tetragonal Zr8MoWGe6 [I-42m, no. 121] / GGA-PBEsol / cell volume per atom 18.0 Å³ per atom
VWRu [P4/nmm] / GGA-PBEsol / cell volume per atom 14.1 Å³ per atom
tetragonal TbNi2B2C [I4/mmm, no. 139] / MACE-MPA-0 (machine-learned potential) / cell volume per atom 10.9 Å³ per atom [experiment: volume = 10.96 Å³/atom (diffraction)]
rhombohedral strontium stannate [R-3c, no. 167] / LDA / cell volume per atom 13.1 Å³ per atom [experiment: SrSnO3 (Pnma): volume = 13.07 Å³/atom (diffraction)]
trigonal Y2Pt4InAl [P-3m1, no. 164] / r²SCAN / cell volume per atom 19.4 Å³ per atom
orthorhombic HfTi3O8 [Immm, no. 71] / SevenNet-l3i5 (machine-learned potential) / cell volume per atom 11.2 Å³ per atom
monoclinic Ta2NbVS10 [Pm, no. 6] / HSE06+D3 / cell volume per atom 28.0 Å³ per atom
triclinic SrMg5SeS5 [P1, no. 1] / HSE06 / cell volume per atom 19.6 Å³ per atom
orthorhombic boron nitride [Fmm2, no. 42] / GFN1-xTB (tight binding) / cell volume per atom 9.3 Å³ per atom [experiment: BN (F-43m): volume = 5.91 Å³/atom (diffraction)]
Li2Sr2AsP [Pmc21] / GGA-PBEsol / cell volume per atom 21.8 Å³ per atom
monoclinic Nb4MoW3B4 [Cm, no. 8] / PET-MAD-S 1.6 (machine-learned potential) / cell volume per atom 12.9 Å³ per atom
monoclinic BiGaSe3 [P21/m, no. 11] / GGA-PBEsol / cell volume per atom 30.0 Å³ per atom
orthorhombic InAlSe2 [Pnma, no. 62] / r2SCAN+rVV10 / cell volume per atom 27.1 Å³ per atom
CoSeS [P3m1] / LDA / cell volume per atom 15.2 Å³ per atom
BeCd2SeTe2 [I-4m2] / GGA-PBEsol / cell volume per atom 27.8 Å³ per atom
monoclinic CaP2 [P21/m, no. 11] / GGA-PBEsol / cell volume per atom 19.4 Å³ per atom
cubic TaNi2Ga [Fm-3m, no. 225] / GGA-PBEsol / cell volume per atom 12.9 Å³ per atom [experiment: volume = 13.05 Å³/atom (diffraction)]
orthorhombic Ti6MoWSi8 [Cmmm, no. 65] / r²SCAN / cell volume per atom 14.4 Å³ per atom
trigonal K2CuIrH6 [P-3m1, no. 164] / HSE06 / cell volume per atom 14.2 Å³ per atom
tetragonal Cd5SSe4 [I4/m, no. 87] / MACE-MPA-0 (machine-learned potential) / cell volume per atom 23.1 Å³ per atom
tetragonal Mg4SeSTe2 [I-4, no. 82] / PBEsol+D3 / cell volume per atom 28.3 Å³ per atom
hexagonal Nb2CuAl3 [P63/mmc, no. 194] / GGA-PBEsol / cell volume per atom 14.8 Å³ per atom
Ag2TeS [Cmc21] / GGA-PBEsol / cell volume per atom 23.6 Å³ per atom
monoclinic Nb2WS6 [C2/m, no. 12] / r2SCAN+D3(BJ) / cell volume per atom 19.3 Å³ per atom